Calculated properties

Crystal	Symmetry	Case	experiment	Method	Remark	Result
GeHfO$_{4}$	Cmmm	-	-	GGA-PBE	without LO-TO splitting	ω$_{max}$(Γ) 774 cm-1
ordered Hf$_{0.5}$Zr$_{0.25}$Ti$_{0.25}$O$_{2}$	P-42m	biaxially strained by -4.5% in the (001) plane	-	SevenNet-l3i5 (machine-learned potential)	-	elastic strain energy 58.04 meV/atom; avg. in-plane stress (+ = tension) -19.77 GPa
SnIn	Imma	-	-	MACE-MPA-0 (machine-learned potential)	-	E$_{f}$ 0.0 eV atom⁻¹
Ba$_{2}$ZrPbO$_{6}$	P4/mmm	biaxially strained by -1.2% in the (001) plane	-	rSCAN	-	calculated electronic band gap 0.9 eV
stannic sulfide	-	two-dimensional (2D) nanosheet	-	GGA-PBE	-	ionisation energy 7.1 eV
spinel cadmium gallium oxide	Fd-3m	biaxially strained by +0.5% in the (001) plane	-	MACE-MPA-0 (machine-learned potential)	-	volume per atom 12 Å³ per atom
RbAgCuBr4	P42/mmc	-1% biaxial strain in the (100) plane	-	RPBE	-	elastic strain energy 0.414 meV/atom; avg. in-plane stress (+ = tension) -0.218 GPa
ZrPtS$_{2}$Se$_{2}$	-	two-dimensional (2D) nanosheet, +4.5% uniaxial strain along the shortest lattice vector	-	HSE06@PBE	doubtful	ionisation energy 6.3 eV
BeZnSeTe	P3m1	biaxially strained by -1.5% in the (0001) plane	-	GGA-PBE	-	lowest zone-centre optic mode frequency (negative when imaginary) 61.69 cm-1; ⟨ε$_{∞}$⟩ 7.270
CoNiGeSi	Pm	+6.75% shear, axes [001] and [010]	-	LAK	-	density of electronic states g(E) within roughly 0.2 eV on either side of the Fermi level 0.335 states/eV per atom
WMoS2Se2	Cm	-1% biaxial strain in the (100) plane	-	PBE+D3(BJ)	-	volume per atom 18 Å³ per atom
Mg$_{2}$PdZn	P4/mmm	-2% strain applied along the [110] axis	-	PET-OMat-S (machine-learned potential)	without LO-TO splitting	ω$_{max}$(Γ) 266 cm-1
MnO	R-3m	-	ordered moment = 4.61 μB (for Mn, 2 K, neutron powder diffraction)	SCAN	-	m$_{h}$* (harmonic average over directions) 0.810 mₑ; highest spin magnetic moment among all atomic sites 4.434 μ_B
SiGeN$_{2}$O	P2$_{1}$	-	-	HSE06@PBE	-	calculated electronic band gap 5.4 eV
Ni$_{4}$AgCuSn$_{2}$	R-3m	-	-	DFT-LDA	doubtful: it includes the strain energy of another functional's geometry	E$_{f}$ -0.1 eV atom⁻¹
MgTiO3	I4/mcm	-	MgTiO3 (geikelite, R-3): formation enthalpy = -1572.8 kJ/mol (298.15 K)	MACE-MPA-0 (machine-learned potential)	-	E$_{f}$ -2.8 eV atom⁻¹
ordered W$_{0.5}$Mo$_{0.5}$S$_{2}$	P-6m2	+1.8% shear, axes [1-100] and [0001]	unstrained W0.5Mo0.5S2 (alloy, P63/mmc): smallest direct gap = 1.85 eV (photoluminescence)	DFT-LDA	-	calculated smallest valence-to-conduction band gap at the same k-point 1.619 eV
6H-carborundum	P6$_{3}$mc	P63mc before relaxation	-	PBE+D3(BJ)	doubtful: it includes the strain energy of another functional's geometry	ΔE relative to R3m -0.83 meV/atom
Ge$_{3}$Si$_{11}$	R3m	+0.5% strain applied along the [0001] axis	-	GGA-PBEsol	doubtful: the gap is so narrow that the bands may be inverted	m$_{h}$* (harmonic average over directions) 0.193 mₑ
CsTiBr3	P63/mmc	-	volume = 32.27 Å³/atom (diffraction)	MACE-MPA-0 (machine-learned potential)	-	volume per atom 34 Å³ per atom
Ga$_{2}$AlAs$_{3}$	P3m1	-	-	GGA-PBE	-	bulk elastic modulus 63 GPa
BaBi$_{2}$V$_{2}$O$_{9}$	Cmc2$_{1}$	-	-	r²SCAN	-	highest spin magnetic moment among all atomic sites 0.000 μ_B
Cd$_{2}$Sb$_{2}$Te$_{5}$	P-3m1	+2.25% strain applied along the [11-20] axis	-	PET-OMat-S+D3(BJ) (machine-learned potential)	-	elastic strain energy 2.135 meV/atom; stress along the uniaxial loading direction (positive for tension) 1.014 GPa
VNbN$_{2}$	P4/mmm	-	-	HSE	-	net magnetic moment μ 0.6 μB/atom